Benchmark for C6H4NBr2Cl (Pnma)

### Volume
| source | value | notes |
|---|---|---|
| r2SCAN+D4 | 14.43 Å³/atom | calculated |
| experiment | 14.87 Å³/atom | 293 K, diffraction |